DFT results

We ran mBJ on LaLuAl2O6 (lanthanum lutetium aluminum oxide) (I-42m) (+3% biaxial strain in the (001) plane) (remark: doubtful) and found that its directionally averaged hole effective mass (harmonic mean) is 2.748 m0. We ran PBEsol on cubic perovskite CdTiO3 (Pm-3m) and found that its ρ_calc is 6.106 g cm⁻³, its average nearest-neighbor distance ⟨d_NN⟩ is 2.079 Å, its unit-cell parameter a is 3.840 Å and its smallest separation between any cadmium atom and another atom is 2.716 Å. In experiments on CdTiO3 (Pm-3m), a = 3.75 Å (diffraction). In experiments on CdTiO3 (orthorhombic, Pnma), the density is 6.5 g/cm³ (298 K). When TiFe6Si6 (titanium iron silicide) (P6/mmm) is calculated with PBEsol, the density of states N(E) averaged over approximately E_F ± 0.4 eV is 0.872 states/eV per atom, the spin polarisation in the vicinity of the Fermi level is -39.24 % and the largest on-site spin moment is 1.235 μ_B. When Lu3GaN4 (lutetium gallium nitride) (Pm-3m) is calculated with HSE06, the theoretical band gap is 0.0 eV. We ran r2SCAN on SRO (Cmcm) and found that its density of states N(E) averaged over approximately E_F ± 0.2 eV is 0.487 states/eV per atom. We ran Stillinger-Weber (force field) on CdHgS2 (cadmium mercury sulfide) (P3m1) (remark: without LO-TO splitting) and found that its highest-frequency Γ mode without LO–TO splitting is 370 cm-1. When Mg2CdZnO4 (magnesium cadmium zinc oxide) (I4/mmm) is calculated with PBE, the electron effective mass is 0.22 m0. When In2GaAlS6 (P-6m2) is calculated with r2SCAN (remark: doubtful: it includes the strain energy of another functional's geometry), the formation energy per atom is -0.8 eV/atom. We ran LDA on CoCu2Al (P2/m) and found that its density of states N(E) averaged over approximately E_F ± 0.2 eV is 0.582 states/eV per atom and its ⟨v_F⟩ is 3.727 10⁵ m/s. When lanthanum scandate (P3m1) is calculated with SevenNet-0 (machine-learned potential), the atomic volume is 14 Å³ per atom. In the lab, LaScO3 (Pnma) shows a volume of 13.31 Å³/atom (diffraction). We ran LDA on Ti3Ta2NbC6 (titanium tantalum niobium carbide) (P3m1) and found that its density of states N(E) averaged over approximately E_F ± 0.4 eV is 0.293 states/eV per atom. We ran SevenNet-0 (machine-learned potential) on MgPbGe2N4 (Cm) and found that its atomic volume is 14 Å³ per atom. We ran MACE-MPA-0 (machine-learned potential) on Ni3Au3Sn2 (R-3m) (+3% biaxial strain in the (10-10) plane, other dimensions held) and found that its strain energy is 19.51 meV per atom and its mean in-plane stress (negative in compression) is 5.676 GPa. We ran PBE on Ge3C (R3m) and found that its transverse sound velocity v_t of the polycrystalline aggregate is 3.154 km s⁻¹ and its Debye temperature Θ_D from the average sound velocity is 396.6 K. When zincblende germanium carbide (-2% biaxial strain in the (001) plane) is calculated with GW (G0W0 from PBE), the theoretical band gap is 2.1 eV. When La4LuSc3O12 (lanthanum lutetium scandium oxide) (P-1) (+1% uniaxial strain along [001]) is calculated with HSE06, the theoretical minimum direct energy gap is 5.871 eV.